formula, symmetry, case, functional, theoretical band gap [eV], observed
3C-SiC, F-43m, +1% biaxial strain in the (111) plane, HSE06, 2.25, unstrained SiC (F-43m): band gap = 2.3 eV
ZrRuRhZn, Pmmm, -, rev-vdW-DF2, 0.00, -
Rb2H2S, C2/c, on the lattice of K2H2S, evGW0@r2SCAN, 5.80, -
LiNbIrIn, "F-43m, cubic", -, BEEF-vdW, 0.47, -
ordered GaP0.75As0.25, "P-43m, cubic", in the Ga4P3Sb lattice, SOGGA11-X, 3.45, "GaP0.75As0.25 (alloy, F-43m): band gap = 2.12 eV (300 K, indirect, single-crystal epitaxial film, optical measurement)"
AlB5P5As, Pm, +1% uniaxial strain along [010], HISS, 0.95, -
AgCuIn2SeS3, "P1, triclinic", -, HSE06, 1.21, -
MoVSe4, "P-6m2, hexagonal", in the MoVS4 lattice, rMS-RPBEl, 0.00, -